Calculated properties

## TlAuK2 [Cmcm, no. 63]
r2SCAN results
V/N: 36.4 Å³/atom

## ordered Cs0.75Na0.25Ge [Cmcm, no. 63], temperature: 300
r2SCAN results
four-phonon scattering fraction for heat-carrying modes at 300 K from the Boltzmann transport equation with r2SCAN: 16 %
Λ50 at 300 K (phonon BTE, r2SCAN): 5.0 nm

## In2Hg2Ni [Pn-3m, no. 224]
r2SCAN results
flat-surface solar absorptance: 28 %
plasmonic figure of merit −ε′/ε″ at 633 nm: 0.59
reflectivity R(λ = 633 nm): 64 %
luminous transmittance in daylight (10 nm film): 25 %
reflectance difference between polarizations at 633 nm: 0 points
avg. imaginary dielectric constant from band-to-band transitions (800–2500 nm): 26.8

## NaCdAs [Pnma]
HSE06+D3 results
heat of formation: -0.48 eV atom⁻¹

## NbSe2I2 [C2/m, no. 12]
r2SCAN+rVV10 results
density ρ: 4.24 g cm⁻³
energy relative to the most stable decomposition products: 116 meV per atom
cohesion energy: 3.58 eV atom⁻¹

## disilver carbonate [P21/m, no. 11]
HSE06 results
computed electronic band gap: 2.06 eV
observed: band gap 2.36 eV (monoclinic, powder, UV-vis diffuse reflectance)

## Ge7Si [P-43m]
r2SCAN, of the electrons alone, at long wavelengths results
birefringence Δn: 0.000
refractive index n: 3.944

## Na2GeTeO6 [R3, no. 146]
HSE06 results
computed smallest direct band-gap energy Eg,dir: 5.18 eV
density ρ: 4.72 g cm⁻³
energy relative to the most stable decomposition products: -47 meV per atom